| Formula | Space group | System | Method | Theoretical smallest direct gap [eV] | experiment |
|---|---|---|---|---|---|
| SiO₂ | Ima2 | biaxially strained by +2.25% in the (100) plane | HSE06@PBE | 7.518 | unstrained SiO2 (P42/mnm): optical gap 8.75 eV (single crystal, 290 K, optical absorption threshold) |
| TiO₂ | P3₁21 | - | HSEsol | 5.218 | TiO2 (anatase, I41/amd): smallest direct gap 3.98 eV (experiment quoted from earlier work) |